Simulation summary

Formula  Space group  Case  Theory  Remark  Calculated band gap [eV]  measured
thortveitite-type In2Ge2O7  C2/m  (110) surface, 15.9 Å film  HSE06@PBE  doubtful: the step to a band edge, which was taken from another method's bands, may not hold here  3.17  bulk In2Ge2O7 (C2/m): band gap = 4.43 eV
Li2CuMo2O8  #2  -  r²SCAN  -  0.99  Li2CuMo2O8 (phase not stated): band gap = 1.54 eV (powder, n-type)
rhombohedral LaAlO3  R-3c  -  r²SCAN  -  4.57  band gap = 5.6 eV (perovskite)
Li2AgSb  #63  -  GGA-PBE  -  0.20  -
zinc-blende AlN  -  -  HSE  -  4.57  band gap = 5.34 eV (zinc blende, indirect)
TiVGeSi3 (100) surface  #5  film 4.2 angstroms in thickness  WC  -  0.00  -
Mg2Cl3Br (11-20) surface  #187  film 6.5 angstroms in thickness  PBE+D3(BJ)  -  3.08  -
CdZnTe2  P3m1  (11-20) surface, 9.0 Å film  HSE06@PBE  -  2.44  -
KLaTi2O6  #225  -  GGA-PBE  -  1.74  -
rhombohedral BN  -  ultrathin sheet, 1 ML  MS2  -  4.95  BN (R3m): optical gap = 6.15 eV (film, 1 layer, 4 K, deep-UV reflectance contrast)
Sn3CGe2 (11-20) surface  #156  film 4.1 angstroms in thickness  GGA-PBEsol  -  0.41  -
HfS2  -  ultrathin sheet  r²SCAN  -  1.70  -
In2GaAsSb2 (010) surface  #44  film 13.5 angstroms in thickness  PBE+D3  -  0.00  -
In6Ga2Se6TeS  -  ultrathin sheet  HSE  -  2.27  -
WMo5  #123  -  PBE+SOC  -  0.00  -
WMoN2  #8  -  GGA-PBE  -  0.00  -
ScTaN2O  #65  -  HSEsol  -  2.45  -
wurtzite InN  P63mc  (10-10) surface, 9.2 Å film  HSEsol  -  1.00  bulk InN (P63mc): band gap = 0.7 eV (approximate)
InAlN2  Pna21  -  HSE06@PBE  -  2.73  Al0.5In0.5N (alloy, wurtzite, P63mc): optical gap = 2.56 eV (film, sputtered on sapphire, degenerate n-type 10^20-10^21 cm-3, Burstein-Moss shifted)
cubic SrF2  Fm-3m  (111) surface, 9.9 Å film  HSE06@PBE  -  8.40  -
Hf2PtNiGe2 (11-20) surface  #160  film 8.4 angstroms in thickness  GGA-PBE  doubtful: the gap is so narrow that the bands may be crossed or inverted  0.08  -
NbW3S4Se4  #8  -  rev-vdW-DF2  -  0.00  -
beta-brass (CuZn)  -  -  RPBE  -  0.00  band gap = 0 eV (metallic, no gap)
InGaSe2  #164  ultrathin sheet, 3L  DFT-LDA  -  0.69  -
ScAlO3 (11-20) surface  #161  film 10.1 angstroms in thickness  vdW-DF-C09  -  3.89  -
LaSi2NbO8 (100) surface  #119  film 6.9 angstroms in thickness  HSEsol  -  4.05  -
ST12 Ge (001) surface  -  H-capped slab of thickness 10.7 Å  HSE  -  1.69  -
Pb4HfZrTi2O12  Imm2  -  GGA-PBE  -  2.31  -
orthorhombic perovskite SrZrO3  #62  -  HSE  -  5.16  -
HfO2  P42/nmc  (100) surface, 3.6 Å film  HSE06@PBE  -  5.71  bulk HfO2 (phase not stated): band gap = 5.68 eV (approximate value)
Ag3In  C2/m  (100) surface, 15.1 Å film  r²SCAN  -  0.00  -
alpha-Ti  P63/mmc  (0001) surface, 20.4 Å film  DFT-LDA  -  0.00  bulk Ti (P63/mmc): band gap = 0 eV (a metal, no gap)